First-principles data

Compound; Space group; Method; Result; experiment
rock-salt NbC; -; r²SCAN; cell volume per atom 11.2 Å3/atom; volume 11.16 Å³/atom (diffraction)
orthorhombic CaScMoO₄; Pnma, orthorhombic; r2SCAN+U; ΔEf -3.08 eV per atom; -
ellisite (Tl₃AsS₃); R3m, rhombohedral; rev-vdW-DF2; "density ρ 6.90 g/cm^3; E_hull (compound itself excluded from the hull) -21 meV per atom"; density 7.04 g/cm³ (ellisite, X-ray density, X-ray diffraction)
KSH; P21/m; the RPA on formation and cohesion (on PBEsol's orbitals); "E_f (RPA) -0.91 eV per atom; cohesive energy E_coh from ACFDT-RPA 2.87 eV per atom"; KSH (R-3m): formation enthalpy -63.2 kcal/mol (298 K)
MgMnN2; R-3m; r²SCAN; ΔEf -0.85 eV per atom; -
hexagonal MnS₃; P6₃/mcm, hexagonal; PBE; "density ρ 3.45 g/cm^3; E_hull (compound itself excluded from the hull) 175 meV per atom; cohesion energy 3.53 eV per atom; electronic DOS g(EF) 0.34 per eV per atom"; -
orthorhombic PtPoO₄; Cmmm, orthorhombic; r2SCAN+rVV10; computed VBM–CBM gap 0.00 eV; -
AgSn3SbTe5; Cm; HSE06; computed VBM–CBM gap 0.23 eV; -
LiFeP; P4/nmm; r²SCAN; magnetic moment per atom 0.00 μ_B/atom; -
Chevrel-phase Mo₃S₄; -; r2SCAN+rVV10; magnetic moment per atom 0.00 μ_B/atom; -
orthorhombic CsPO₃; Pbcm, orthorhombic; r²SCAN; computed VBM–CBM gap 5.61 eV; -
orthorhombic Ba₂NF; Cccm, orthorhombic; r²SCAN; "density ρ 5.56 g/cm^3; E_hull (compound itself excluded from the hull) 25 meV per atom; cohesion energy 4.38 eV per atom"; -